Ti5NbRu6 [I4/mmm] was studied in vdW-DF-C09 (remark: doubtful: it includes the strain energy of another functional's geometry), where its energy of formation equals -0.69 eV per atom.
A 2D form of MoSeTe [P-3m1] (3-layer) was studied in DFT (r2SCAN) (remark: doubtful), where its electron affinity equals 4.49 eV.
A (100)-cut slab of titanium silicide TiSi (around 11 angstroms thick, outermost titanium swapped out for niobium) was studied in DFT (r2SCAN), where its work function equals 3.74 eV.
The (100) surface of MnP-type RhGe (t_film = 5.7 Å) was studied in DFT-PBEsol (remark: doubtful: it includes the strain energy of another functional's geometry), where its surface energy equals 2.25 J/m².
The (001) surface of monoclinic ZrO2 [P21/c] (7.8 Å film) was studied in DFT-PBEsol, where its electron affinity equals 3.31 eV. Experiment gives ZrO2 (phase not stated) an electron affinity of 2.5 eV.
Within EAM (force field), TiTaWMo intermetallic [Cmm2] is found to have a volume of 16.7 Å³ per atom.
Ag6AsPO8 [P23] was studied in DFT-PBEsol, where its energy of formation equals -0.85 eV per atom.
The neutral Ag_Au defect in AuAg3 intermetallic [Cmmm] (32-atom host supercell, Au-rich regime) was studied in DFT (LDA) (remark: doubtful), where its defect formation energy equals 0.17 eV.
Within SCAN, the neutral Li_Al defect (site 1 of 2) in lithium silver aluminum oxide Li2AgAl3O6 [C2/m] (36-atom supercell) (remark: doubtful) is found to have a net spin moment of the cell of 2 μB.
Within r2SCAN+D4, Cd2Zn4S3Te3 [Cm] is found to have a calculated widest gap near the Fermi level of 1.032 eV and a calculated gap between filled and empty levels of 1.032 eV.
Within vdW-DF-cx, the (010) surface of cesium potassium rubidium sulfide Cs2KRbS6 [Cm] (t_film = 15.3 Å) is found to have an ionization potential of 4.13 eV.
wurtzite AlSb was studied in HSE06@PBE, where its calculated band gap equals 1.51 eV. In experiments on AlSb (phase not stated), the band gap is 1.6 eV (indirect, approximate absorption edge, optical absorption).
Within RPBE+U, the neutral Cu_i defect in Mo2S3Te [P3m1] (24-atom supercell) (remark: doubtful) is found to have a net spin moment of the cell of 0.128 μB and a largest spin moment on one atom of 0.039 μB.
Within DFT-PBEsol, the (100) surface of Sr2MgB2O6 [C2/m] (t_film = 11.8 Å) is found to have an electron affinity of 1.03 eV.
The neutral Te_Zn defect (site 3 of 3) in mercury zinc telluride HgZnTe2 [P3m1] (36-atom supercell) was studied in DFT-PBE, where its mean outward shift of the defect site's first shell of neighbours equals 0.306 Å and its largest shift of a host atom equals 0.488 Å.
The (010) surface of SiO2 [Cc] (t_film = 8.8 Å) was studied in DFT-PBEsol, where its calculated smallest direct gap equals 1.791 eV. When bulk SiO2 (P42/mnm) is measured, the optical gap is 8.75 eV (single crystal, 290 K, optical absorption threshold).